DFT results

compound & symmetry & case & lab value & method & result \\
\hline
orthorhombic zirconium monogermanide & #63 & element: Ge & - & r2SCAN, harmonic & softest optical mode frequency at the Γ point (r2SCAN, negative for an unstable mode) 100 cm-1; r2SCAN wavenumber of the highest optical mode at Γ excluding the non-analytical term 251 cm-1; softest cell-doubling zone-boundary phonon in r2SCAN (imaginary frequencies given as negative) 73 cm-1; max. imag. phonon freq. (r2SCAN, listed as negative, 0 if none) 0 cm-1; max. phonon freq. (r2SCAN) 256 cm-1; phonon DOS centroid (r2SCAN) 176 cm-1 \\
pyrite-type osmium ditelluride & - & element: Te & - & r2SCAN+rVV10, harmonic & softest optical mode frequency at the Γ point (r2SCAN, negative for an unstable mode) 103 cm-1; r2SCAN wavenumber of the highest optical mode at Γ excluding the non-analytical term 210 cm-1; softest cell-doubling zone-boundary phonon in r2SCAN (imaginary frequencies given as negative) 68 cm-1; max. imag. phonon freq. (r2SCAN, listed as negative, 0 if none) 0 cm-1; max. phonon freq. (r2SCAN) 220 cm-1; phonon DOS centroid (r2SCAN) 161 cm-1 \\
orthorhombic VHoO3 & #62 & element: O & - & r2SCAN, harmonic & softest optical mode frequency at the Γ point (r2SCAN, negative for an unstable mode) 90 cm-1; r2SCAN wavenumber of the highest optical mode at Γ excluding the non-analytical term 629 cm-1; softest cell-doubling zone-boundary phonon in r2SCAN (imaginary frequencies given as negative) 68 cm-1; max. imag. phonon freq. (r2SCAN, listed as negative, 0 if none) 0 cm-1; max. phonon freq. (r2SCAN) 631 cm-1; phonon DOS centroid (r2SCAN) 348 cm-1 \\
tetragonal InPS4 & #82 & - & - & r2SCAN+rVV10, harmonic & softest optical mode frequency at the Γ point (r2SCAN, negative for an unstable mode) 88 cm-1; r2SCAN wavenumber of the highest optical mode at Γ excluding the non-analytical term 550 cm-1; softest cell-doubling zone-boundary phonon in r2SCAN (imaginary frequencies given as negative) 42 cm-1; max. imag. phonon freq. (r2SCAN, listed as negative, 0 if none) 0 cm-1; max. phonon freq. (r2SCAN) 583 cm-1; phonon DOS centroid (r2SCAN) 255 cm-1 \\
cubic Pb2K2S3 & #199 & - & - & r2SCAN, harmonic & softest optical mode frequency at the Γ point (r2SCAN, negative for an unstable mode) 35 cm-1; r2SCAN wavenumber of the highest optical mode at Γ excluding the non-analytical term 292 cm-1; softest cell-doubling zone-boundary phonon in r2SCAN (imaginary frequencies given as negative) 15 cm-1; max. imag. phonon freq. (r2SCAN, listed as negative, 0 if none) 0 cm-1; max. phonon freq. (r2SCAN) 316 cm-1; phonon DOS centroid (r2SCAN) 127 cm-1 \\
orthorhombic AuPd2 & #62 & element: Au & - & r2SCAN, harmonic & softest optical mode frequency at the Γ point (r2SCAN, negative for an unstable mode) 49 cm-1; r2SCAN wavenumber of the highest optical mode at Γ excluding the non-analytical term 193 cm-1; softest cell-doubling zone-boundary phonon in r2SCAN (imaginary frequencies given as negative) 24 cm-1; max. imag. phonon freq. (r2SCAN, listed as negative, 0 if none) 0 cm-1; max. phonon freq. (r2SCAN) 200 cm-1; phonon DOS centroid (r2SCAN) 125 cm-1 \\
fluorite-type scandium(II) hydride & - & - & - & r2SCAN, harmonic & softest optical mode frequency at the Γ point (r2SCAN, negative for an unstable mode) 998 cm-1; r2SCAN wavenumber of the highest optical mode at Γ excluding the non-analytical term 1231 cm-1; softest cell-doubling zone-boundary phonon in r2SCAN (imaginary frequencies given as negative) 179 cm-1; max. imag. phonon freq. (r2SCAN, listed as negative, 0 if none) 0 cm-1; max. phonon freq. (r2SCAN) 1269 cm-1; phonon DOS centroid (r2SCAN) 811 cm-1 \\
rhombohedral TaNaN2 & #166 & - & - & r2SCAN, harmonic & softest optical mode frequency at the Γ point (r2SCAN, negative for an unstable mode) -55 cm-1; r2SCAN wavenumber of the highest optical mode at Γ excluding the non-analytical term 679 cm-1; softest cell-doubling zone-boundary phonon in r2SCAN (imaginary frequencies given as negative) -55 cm-1; max. imag. phonon freq. (r2SCAN, listed as negative, 0 if none) -55 cm-1; max. phonon freq. (r2SCAN) 719 cm-1 \\
HfAuAl & Pnma & element: Au & - & r2SCAN, harmonic & softest optical mode frequency at the Γ point (r2SCAN, negative for an unstable mode) 63 cm-1; r2SCAN wavenumber of the highest optical mode at Γ excluding the non-analytical term 345 cm-1; softest cell-doubling zone-boundary phonon in r2SCAN (imaginary frequencies given as negative) 47 cm-1; max. imag. phonon freq. (r2SCAN, listed as negative, 0 if none) 0 cm-1; max. phonon freq. (r2SCAN) 350 cm-1; phonon DOS centroid (r2SCAN) 160 cm-1 \\
cubic IrKCs2Br6 & #225 & element: Cs & - & r2SCAN, harmonic & softest optical mode frequency at the Γ point (r2SCAN, negative for an unstable mode) 11 cm-1; r2SCAN wavenumber of the highest optical mode at Γ excluding the non-analytical term 217 cm-1; softest cell-doubling zone-boundary phonon in r2SCAN (imaginary frequencies given as negative) 13 cm-1; max. imag. phonon freq. (r2SCAN, listed as negative, 0 if none) 0 cm-1; max. phonon freq. (r2SCAN) 226 cm-1; phonon DOS centroid (r2SCAN) 96 cm-1 \\
rhombohedral CdK4P2 & #166 & element: K & highest zone-centre phonon = 355 cm⁻¹ (powder, far-infrared absorption) & r2SCAN+rVV10, harmonic & softest optical mode frequency at the Γ point (r2SCAN, negative for an unstable mode) 52 cm-1; r2SCAN wavenumber of the highest optical mode at Γ excluding the non-analytical term 349 cm-1; softest cell-doubling zone-boundary phonon in r2SCAN (imaginary frequencies given as negative) 29 cm-1; max. imag. phonon freq. (r2SCAN, listed as negative, 0 if none) 0 cm-1; max. phonon freq. (r2SCAN) 380 cm-1; phonon DOS centroid (r2SCAN) 127 cm-1 \\
Li3Ge & Fm-3m & - & - & r2SCAN, harmonic & softest optical mode frequency at the Γ point (r2SCAN, negative for an unstable mode) 220 cm-1; r2SCAN wavenumber of the highest optical mode at Γ excluding the non-analytical term 398 cm-1; softest cell-doubling zone-boundary phonon in r2SCAN (imaginary frequencies given as negative) 86 cm-1; max. imag. phonon freq. (r2SCAN, listed as negative, 0 if none) 0 cm-1; max. phonon freq. (r2SCAN) 433 cm-1; phonon DOS centroid (r2SCAN) 263 cm-1 \\